Simulation summary

Crystal	Space group	System	Method	Result	experiment
Be2Sb2O5	C2/c, #15	-	DFT (r2SCAN)	formation enthalpy -1.88 eV/atom	-
CoCuAl	P4mm, #99	-	DFT (r2SCAN)	volume 11.8 Å3/atom	-
Mg2Be2P2S	R-3m, #166	-	DFT (r2SCAN)	net magnetization 0.00 μ_B/atom	-
LiZrRuRh	F-43m, #216	-	r²SCAN+rVV10	formation enthalpy -0.36 eV/atom	-
Sr2YH7	P3m1, #156	-	rev-vdW-DF2	formation enthalpy -0.59 eV/atom	-
2H-MoTe2	-	-	DFT (r2SCAN)	effective hole mass mh* along the direction of largest mass 1.83 m₀; energy separation to the next band at the valence band maximum 0.45 eV; minimum CB to CB+1 separation ΔE_min around the CBM 0.46 eV; smallest separation ΔE_min to the next band for near-edge hole states 0.02 eV; r2SCAN mean effective mass m* of the heavier carrier type 1.24 m₀; e–h directional contrast at the r²SCAN level 1.8	-
LaTi2O5F	Cm, #8	-	DFT (PBEsol)	volume 13.2 Å3/atom	-
YAgS2	R-3m, #166	-	DD-r²SCANH with spin-orbit coupling	calculated energy gap 3.29 eV	-
AgGaSe2	P-4m2, #115	start: r²SCAN	derived from G0W0 from r²SCAN	calculated abs(Eg(G0W0) − 1.7 eV) 0.66 eV	-
KBiO2	C2/c	-	DD-RSH-CAM with spin-orbit coupling	calculated energy gap 3.48 eV	-
Cs4UO5	I4, #79	-	DFT (r2SCAN)	net magnetization 0.00 μ_B/atom	-
NaSb(BO3)2	R-3c	-	DFT (r2SCAN)	formation enthalpy -2.20 eV/atom	-
RbAu5	P6/mmm, #191	-	DFT (r2SCAN)	volume 22.0 Å3/atom	volume = 21.30 Å³/atom (diffraction)
cubic antiperovskite Ca3PN	-	-	hybrid DFT (HSE06)	calculated energy gap 1.61 eV	-
Pt2ZrSe6	P-3m1, #164	temperature: 300	r²SCAN+rVV10	lattice thermal conductivity along the most conductive direction at 300 K (dispersion-corrected r2SCAN) 43.6 W/m-K; ratio of the largest to the smallest principal lattice thermal conductivity at 300 K in r2SCAN with van der Waals interactions 46.0; isotopically pure average lattice thermal conductivity at 300 K (r2SCAN, BTE) 30.83 W/m-K; mean relative phonon linewidth at 300 K (dispersion-corrected r2SCAN) 1.0 %; four-phonon scattering fraction for heat-carrying modes at 300 K from the Boltzmann transport equation with r2SCAN 7 %; r2SCAN BTE mean free path Λ50 at 50% thermal conductivity accumulation at 300 K 135.0 nm	-
ThRe2Si2	Imma, #74	-	PET-OMat, Reuss's bound at 300 K (on a structure that the potential relaxed and DFT didn't)	Reuss bulk modulus at 300 K from a machine-learning interatomic potential 153 GPa	-
Na3SrNiGe	P-3m1, #164	-	DFT (r2SCAN)	volume 33.2 Å3/atom	-
Li2ZrN2	P-3m1, #164	-	r²SCAN, of the electrons alone	RI 2.610; birefringence Δn 0.548	-
Pt2CuGa	P4/mmm, #123	-	DFT (PBEsol)	net magnetization 0.00 μ_B/atom	-
Ra2LaI2Br5	P21/m, #11	-	r²SCAN+rVV10	volume 35.8 Å3/atom	-
Sr2TiTaO6	I4/m, #87	-	DFT (r2SCAN)	formation enthalpy -3.34 eV/atom	-
Na2BeSiSe4	I-42m, #121	-	DFT (r2SCAN)	formation enthalpy -0.94 eV/atom	-
MgIn2SiP4	I-42m	-	DFT (r2SCAN)	formation enthalpy -0.45 eV/atom	-
InNb2O5	Cmmm, #65	-	DFT (r2SCAN)	D_calc 6.18 g/cm3; atomization energy per atom 6.05 eV/atom; density of states at the Fermi energy 0.229 per eV per atom	-
monazite-type PbSeO4	-	window: 700 1400	r²SCAN+rVV10	frequency of the most intense Raman mode in the 700–1400 cm⁻¹ range 845 cm-1; Raman scattering efficiency of the strongest peak in the 700–1400 cm⁻¹ range 507.8 10⁻⁹ per cm and steradian; total Raman scattering efficiency in the 700–1400 cm⁻¹ range (excluding LO modes) 904.0 10⁻⁹ per cm and steradian; integrated intensity of the strongest Raman peak between 700 and 1400 cm⁻¹ relative to the whole spectrum 34 %; highest zone-centre vibrational wavenumber excluding the longitudinal-optical (LO) shift 873 cm-1	-
PtBe4Al	F-43m, #216	-	DFT (r2SCAN)	formation enthalpy -0.47 eV/atom	-
Rb7Au3O2	I4/mmm, #139	-	r²SCAN+rVV10	net magnetization 0.00 μ_B/atom	-
Rh2Ge3Te3	R-3, #148	-	r²SCAN+rVV10	volume 22.5 Å3/atom	-
BeC4O4	I-4, #82	-	DFT (r2SCAN)	D_calc 2.10 g/cm3; decomposition energy ΔEd (compound minus competing phases) 355 meV atom⁻¹; atomization energy per atom 6.09 eV/atom	-
Cs2CaZnF6	Fm-3m, #225	-	DFT (r2SCAN)	net magnetization 0.00 μ_B/atom	-
benitoite-type BaTiSi3O9	-	-	hybrid DFT (HSE06)	calculated smallest direct gap 5.11 eV	-
K2NbO3(OH)	Cm	-	DFT (r2SCAN)	D_calc 3.55 g/cm3; decomposition energy ΔEd (compound minus competing phases) 9 meV atom⁻¹; atomization energy per atom 5.00 eV/atom	-